DFT results

Ag2CdSnSe2S2 (Fmm2) was studied in r2SCAN and r2SCAN+rVV10, where its ε(0) equals 11.2.
HfZrO4 (I41/a) was studied in r2SCAN meta-GGA, where its ε(0) equals 74.2. As measured, Hf0.5Zr0.5O2 (ferroelectric orthorhombic, Pca21) has a static permittivity of 40 (film, 10 nm, C-V measurement).
AgGaTeSe (I212121) was studied in r2SCAN and r2SCAN+rVV10, where its ε(0) equals 11.4.
KNaPrNbO5 (P4/nmm) was studied in r2SCAN meta-GGA, where its ε(0) equals 12.9.
Within r2SCAN meta-GGA, CaGeSiO5 (C2/c) is found to have an ε(0) of 10.6.
Hf2N2S (Immm) was studied in r2SCAN meta-GGA, where its ε(0) equals 25.9.
Within r2SCAN and r2SCAN+rVV10, ordered CdTe0.75S0.25 (Pmn21) is found to have an ε(0) of 10.1.
TeOF2 (P21) was studied in r2SCAN meta-GGA, where its ε(0) equals 10.5.
MnScInF6 (P312) was studied in r2SCAN+U and HSE06, where its ε(0) equals 13.5.
HfS2 (R-3m) was studied in r2SCAN and r2SCAN+rVV10, where its ε(0) equals 25.2. Measurements on HfS2 (CdI2 type, P-3m1) find a static permittivity of 20.5 (in the basal plane, 298 K, from oscillator fit to reflectance, infrared reflectance).
Cu3(SeO3)2Cl2 (C2/m) was studied in r2SCAN+rVV10 and HSE06, where its ε(0) equals 13.4.
high-pressure δ-V2O5 was studied in r2SCAN meta-GGA, where its ε(0) equals 92.3. As measured, V2O5 (Pmmn) has a static permittivity of 13.84.